Mn₆NiZnSn (P3m1) by r2SCAN meta-GGA -> magnetic moment 0.00 Bohr magnetons per atom
LaMn₂Si₂ (I4/mmm) by r2SCAN meta-GGA -> magnetic moment 0.00 Bohr magnetons per atom [observed: net moment = 0.688 μB/atom (give or take 0.08, the ferromagnetic component of a canted order, at 3 K, by neutron diffraction, on a powder)]
RbCaAs (P4/nmm) by r2SCAN meta-GGA -> E_form -1.04 eV atom⁻¹
LaBr (R-3m) by r2SCAN meta-GGA -> epitaxial strain on h-BN(0001) (best simple symmetry-preserving lattice match) 5 %
CsLiCl2 (P4/nmm) by r2SCAN meta-GGA -> density 3.07 g cm⁻³, formation energy ΔE_cp relative to the most competing phases 7 meV/atom, cohesive energy 3.38 eV atom⁻¹
Cr₂O (C222) by r2SCAN meta-GGA -> magnetic moment 0.00 Bohr magnetons per atom
CrVO3 (P63/mmc) by r²SCAN+U -> E_form -2.30 eV atom⁻¹
Mn₃Ni₄Ga (P4/mmm) by r2SCAN meta-GGA -> magnetic moment 1.79 Bohr magnetons per atom
Co₂MnAl (Fm-3m) by r2SCAN meta-GGA -> maximum local magnetic moment 2.86 μ_B, magnetic polarization J 1.06 T, absolute value of the spin polarization at E_F 37 %, min(E_non-FM) − E_FM 40 meV per magnetic atom [observed: saturation magnetisation = 0.988 T (bulk)]
Co₂TaAl (Fm-3m) by r2SCAN meta-GGA -> magnetic moment 0.50 Bohr magnetons per atom [observed: saturation moment per atom = 0.375 μB (L2_1)]
cubic SrTcO₃ by r2SCAN meta-GGA -> theoretical energy gap 1.51 eV
La₂Co₁₅Br₂ (P-3) by r2SCAN meta-GGA -> density 6.91 g cm⁻³, formation energy ΔE_cp relative to the most competing phases 62 meV/atom, cohesive energy 4.58 eV atom⁻¹, density of states at the Fermi level 0.62 per eV per atom
Ba2(BO3)I (P-421m) by DFT (PBE) -> density 4.26 g cm⁻³, formation energy ΔE_cp relative to the most competing phases 55 meV/atom, cohesive energy 5.49 eV atom⁻¹
RaSrB₂O₅ (P4/nbm) by r2SCAN meta-GGA -> misfit strain ε on Ge(001) (optimal simple match with symmetry preserved) 1.4 %
Mn5Co2Al3 (P4/mmm) by r2SCAN meta-GGA -> strain ε of the best symmetry-retaining coincidence lattice with Fe(001) 2.6 %, minimum coincidence cell area A_min on Fe(001) (misfit ≤ 2%) 131 Å², epitaxial strain on Fe(001) (best simple match) 2.6 %
HfOs (Pm-3m), partner: sapphire(0001) by r2SCAN meta-GGA -> work of adhesion on sapphire(0001) (r2SCAN) 3.12 J m-2